Computed values

## ZrTiO4 [Pnc2]
PET-OMat-S (machine-learned potential) results
volume: 11.7 Å³ per atom

## WMoS2Se2 [P3m1], neutral S vacancy (next to 3 Mo), 24-atom cell
HSE06@PBE results
calculated widest gap near the Fermi level: 0.618 eV
calculated gap between filled and empty levels: 0.618 eV
measured: WMoS2Se2 (alloy, P63/mmc): optical gap 1.74 eV (nanostructure, UV-Vis absorbance)

## As2 Ga3 Sb1 (11-20) [P3m1, #156], 8.4 Å film
AM05 results
remark: doubtful: it includes the strain energy of another functional's geometry
surface energy: 0.52 J/m²

## Hf1 S1 Se1 [P-3m1, #164], neutral vacant sulfur site (Va_S), 24-atom cell
HSEsol results
remark: doubtful: the moment doesn't fit the electron count, so bands are partly filled on this k-mesh
calculated gap between filled and empty levels: 0.000 eV
net spin moment of the cell: 1.5 μB
largest spin moment on one atom: 0.191 μB

## Ru (0001), 6.4 Å film
EAM (force field) results
surface energy: 3.03 J/m²

## Ge1 Pb1 [F-43m, #216], neutral vacant germanium site (Va_Ge), 32-atom cell, Ge-rich
LDA results
formation energy: 1.01 eV

## Co4 Fe2 Ni1, slab model of the (100) surface, about 10 Å thick (on the ordered crystal's own axes), with Mn for the outermost Co
r2SCAN results
density of states within about 0.2 eV of the Fermi level: 0.740 states/eV per atom
spin polarisation near the Fermi level: -63.38 %
largest spin moment on one atom: 3.768 μB

## ordered Sn0.5Ge0.5O2 (100) [Cmmm, #65], 12.9 Å film
PBEsol results
electron affinity: 7.20 eV